Computed values

- alpha-cristobalite SiO2, (001) surface plane, 7.0 Å film: PBE+D3(BJ) calculated band-gap energy 3.52 eV; vs observed: bulk SiO2 (amorphous, fused silica): band gap 9.0 eV (298 K)
- tetragonal Co3Ag (space group I4/mmm, #139), (100) surface plane, 5.5 Å film: PBE calculated band-gap energy 0.00 eV
- tetragonal RuCuAl4 (space group P4/nmm, #129): PBE+rVV10L calculated band-gap energy 0.00 eV
- triclinic Y2Ga2AlInN6 (space group P1, #1): RPBE calculated band-gap energy 2.21 eV
- monoclinic Bi2Sb2SeTe5 (space group C2/m, #12), nanosheet, 2 layers: HSE06@PBE calculated band-gap energy 0.59 eV
- MgZnSe2 (space group P-4m2): mBJ calculated band-gap energy 3.28 eV
- Ag4LiZn3 (space group Im-3m): LDA calculated band-gap energy 0.00 eV
- beta-Co, (110) surface plane, 12.2 Å film: PBE (remark: doubtful) calculated band-gap energy 0.00 eV; vs observed: bulk Co (A1, Fm-3m): band gap 0 eV (metallic, no gap)
- CaReH9 (space group P63/mmc): PBEsol+SOC calculated band-gap energy 2.68 eV
- SnPtTe4, (110) film, about 11 Å thick ({100} on the underlying cubic axes), with Ti for the outermost Pt: PBEsol calculated band-gap energy 0.41 eV
- Ag2PbSiS4 (space group Aem2): RPBE calculated band-gap energy 0.24 eV; vs observed: Ag2PbSiS4 (orthorhombic): band gap 1.87 eV
- 24H-CdI2 (space group P3m1, #156), nanosheet, 4 layers: PBE0@PBE calculated band-gap energy 3.96 eV; vs observed: bulk CdI2 (phase not stated): band gap 3.5 eV
- orthorhombic InBr (space group Cmcm, #63), nanosheet, 1 layer: HSE06@PBE calculated band-gap energy 3.20 eV; vs observed: InBr (Cmcm): band gap 2.13 eV (an indirect exciton gap, at 2 K, by wavelength-modulated absorption, on a single crystal)
- vacancy-ordered double perovskite Cs2ZrI6: HSE06@PBE calculated band-gap energy 2.91 eV
- trigonal Al2AsBi (space group P3m1, #156), (11-20) surface plane, 10.7 Å film: B3LYP calculated band-gap energy 1.75 eV
- orthorhombic Na2MgCl4 (space group Pbam, #55): PBEsol+D3 calculated band-gap energy 5.07 eV
- rhombohedral MgScGaO4 (space group R3m, #160), (11-20) surface plane, 8.2 Å film: r2SCAN (remark: doubtful: the cells may differ in a second way, such as a distortion that only some of them made, so their differences needn't come from the stated change) calculated band-gap energy 3.60 eV
- WMo3S8 (space group Cm), sheet, 2 layers: LDA calculated band-gap energy 1.15 eV
- tetragonal YSc2InN4 (space group I4/mmm, #139), (100) surface plane, 7.0 Å film: HSEsol calculated band-gap energy 1.93 eV
- orthorhombic NbPSe (space group Immm, #71), (100) surface plane, 5.1 Å film: PBEsol calculated band-gap energy 0.00 eV
- 2H β-GaSe, nanosheet, 1 layer: HSE06@PBE calculated band-gap energy 2.89 eV; vs observed: GaSe (P63/mmc): band gap 2.3 eV (film, 3 layers, 77 K, scanning tunnelling spectroscopy)
- Ni2SiGe (space group Pmc21), (010) surface, 17.3 Å film: r2SCAN calculated band-gap energy 0.00 eV
- LaAg2 (space group Fd-3m): vdW-DF-C09 calculated band-gap energy 0.00 eV
- tetragonal KMgBi (space group P4/nmm, #129): HSE06@PBE calculated band-gap energy 1.02 eV; vs observed: band gap 0.02 eV (single crystal, 5.2 K, scanning tunnelling spectroscopy)